DFT results

According to GGA-PBEsol, antiperovskite Sr3SnO (Pm-3m) has a calculated energy gap of 0.00 eV.
At the GGA-PBE level, an isolated sheet of Pt1 Se1 Te1 (remark: doubtful) shows an electron affinity χ of 4.60 eV.
According to GGA-PBEsol, Al1 B2 N4 Sc1 (#156) (superlattice, 2/2 stacking) has a harmonic average of the effective mass of holes over crystal directions of 0.930 m_e.
According to GGA-PBEsol, Ag2Cu4SnAu (P3m1) (1 + 1 superlattice) has a theoretical density of 10.59 g/cc, a mean NN distance of 2.593 Å, a unit-cell parameter a of 2.874 Å, a c of 17.21 Å, an average nearest-neighbor distance around Au (CN = 12) of 2.836 Å and an average nearest-neighbor distance around Sn (CN = 12) of 2.903 Å.
According to TPSS, Al1 Ga1 Se2 Te2 Tl2 (#160) (superlattice, 1/1 stacking) has a DOS within ~0.4 eV of EF of 0.132 states/eV per atom.
At the CHGNet 0.3.0+D3(BJ) (machine-learned potential) level, an isolated sheet of molybdenum ditelluride (bilayer, one layer rotated by 180°, Te at the hollow site) shows a bilayer binding energy of 0.602 J/m^2.
At the PBE+D3(BJ) level, a sheet of Bi2SSe2 (two layers, turned 180°, Se over Bi) shows an IP of 5.63 eV.
At the LDA level, 2H-gallium phosphide shows a harmonic average of the effective mass of holes over crystal directions of 0.249 m_e. As measured, GaP (F-43m) has a hole mass of 0.6 m_e (weighted average).
At the rev-vdW-DF2 level, Hf2S2TeSe (P3m1) (2 + 2 superlattice) shows an average volume per atom of 24.8 A^3/atom.
According to rev-vdW-DF2, an isolated sheet of Bi2 Ge1 Te4 (remark: doubtful) has an IP of 4.81 eV.
At the PBE+D3(BJ) level, an isolated sheet of In1 Sb1 Se1 Te2 (2L, θ = 180°, Te atop In) (remark: doubtful) shows an IP of 5.27 eV.
At the PBE+D3 level, sodium metasilicate (#36) shows a calculated energy gap of 4.00 eV.
According to GGA-PBE, Al1 As2 In1 (#160) has a unit-cell parameter a of 4.210 Å, a c of 20.66 Å, a theoretical density of 4.582 g/cc, a mean NN distance of 2.528 Å and an average nearest-neighbor distance around As (CN = 4) of 2.581 Å.
At the MACE-MPA-0 (machine-learned potential) level, VCrS4 (I-4) (1 + 1 superlattice) shows a bulk modulus K of 17 GPa.
At the MACE-MPA-0 (machine-learned potential) level, NbW (P4/nmm) (2 + 2 superlattice) shows an average volume per atom of 17.1 A^3/atom.
At the r²SCAN level, In2PSb (R3m) shows an average volume per atom of 30.3 A^3/atom.
According to GGA-PBE, CuAu-ordered GaInP2 (#115) has a harmonic average of the effective mass of holes over crystal directions of 0.145 m_e.
According to WC, Mo (Im-3m) has an average volume per atom of 15.4 A^3/atom. In the lab, Mo (Im-3m) shows a volume of 15.59 Å³/atom (diffraction).
According to revTPSS, Ti2PI (P-6m2) has an enthalpy of formation of -0.70 eV per atom.
According to optB88-vdW, tungsten sulfoselenide (#187) (superlattice, 2/2 stacking) has a polycrystalline shear modulus in the Voigt-Reuss-Hill approximation of 36.00 GPa, a Hill-averaged Young's modulus of 88.18 GPa and a Hill-averaged Poisson ratio of 0.225.
According to PET-OMat-S (machine-learned potential), C1 Cr1 Fe1 N1 (#187) (superlattice, 3/3 stacking) has an enthalpy of formation of 0.04 eV per atom.
According to r²SCAN, K2SnGeSb2 (P3m1) (2 + 2 superlattice) has an enthalpy of formation of -0.37 eV per atom.
At the PBE+D3(BJ) level, an isolated sheet of Se1 Te1 Zr1 (parallel-stacked bilayer, Te on top of Se) shows a unit-cell parameter a of 3.749 Å, a mean NN distance of 2.762 Å, a thickness t measured between outermost atomic centres of 10.75 Å and a centre-to-centre interlayer spacing of 7.196 Å.
At the SevenNet-l3i5 (machine-learned potential) level, hcp Co (P63/mmc) shows an average volume per atom of 10.8 A^3/atom. Measurements on Co (P63/mmc) find a volume of 11.07 Å³/atom (diffraction).
According to r²SCAN, an isolated sheet of tin disulfide (bilayer, 180° twist, S above subsurface S) has an electron affinity χ of 5.26 eV.
At the LDA level, Cd2 Mn1 Ni1 O4 (#156) (superlattice, 1/1 stacking) (remark: not the ground state) shows a magnetic moment per atom of 0.81 μB/atom.
According to PET-OMat-S (machine-learned potential), Pb2 S2 Se1 Sn2 Te1 (#6) (superlattice, 2/2 stacking) has a bulk modulus K of 27 GPa.
At the GGA-PBEsol level, Br4 Cl1 Cs2 I1 Sn2 (#123) (superlattice, 2/2 stacking) shows an average volume per atom of 39.2 A^3/atom.
According to LDA, Ge2 Pd1 Pt1 (#14) (superlattice, 2/2 stacking) has a DOS within ~0.4 eV of EF of 0.299 states/eV per atom.
According to PBE+D4, a sheet of InGaSeTe (two layers, parallel, Se over Ga) (remark: doubtful) has an electron affinity χ of 3.76 eV.
According to GGA-PBEsol, Cd1 Se2 Zn1 (#115) has an average electron effective mass of 0.08 m_e.
At the GGA-PBEsol level, an isolated sheet of tungsten disulfide (bilayer, one layer rotated by 180°, S at the hollow site) shows an electron affinity χ of 3.92 eV.